DFT results

## palladium tetrafluoride (space group Fdd2), +2.4% biaxial (001) strain at constant perpendicular cell length
HISS results
theoretical direct band gap: 3.925 eV

## SbSO (space group I4/mmm)
DFT-HSE06 results
remark: doubtful
theoretical direct band gap: 1.416 eV

## GaAl3P2Sb2 (space group R3m), +2.4% shear strain between [11-20] and [1-100]
B3PW91 results
theoretical direct band gap: 0.803 eV

## MgLuNO (space group P4/mmm)
HSE12s results
theoretical direct band gap: 2.347 eV

## Cu₂GeCl₆ (space group R3̄)
revPBE0 results
theoretical direct band gap: 2.843 eV

## yttrium pyrosilicate (space group Fd3̄m)
DFT-PBEsol results
theoretical direct band gap: 5.051 eV

## MgZn4Se5 (space group I-4m2), -1.5% biaxial strain in the (001) plane
DFT-HSE06 results
theoretical direct band gap: 2.631 eV

## Ga₃Al₂P₄Sb (space group R3m)
DFT-HSE06 results
theoretical direct band gap: 0.731 eV
hole conductivity effective mass (directional harmonic mean): 0.221 m_0

## MgGa₂SnN₄ (space group I4̄2m)
DFT-HSE06 results
theoretical direct band gap: 2.414 eV

## kesterite CZGS, +3% biaxial (100) strain at constant perpendicular cell length
DD-PBE0+SOC results
theoretical direct band gap: 1.423 eV
experiment: unstrained Cu2ZnGeS4 (I-4): band gap = 2.07 eV (300 K, optical transmission)

## yttrium oxytelluride (space group I4/mmm), at a pressure of 2.5 GPa
DD-RSH-CAM results
theoretical direct band gap: 3.346 eV

## Rh4As4SO3 (space group Cm)
DFT-HSE06 results
theoretical direct band gap: 1.352 eV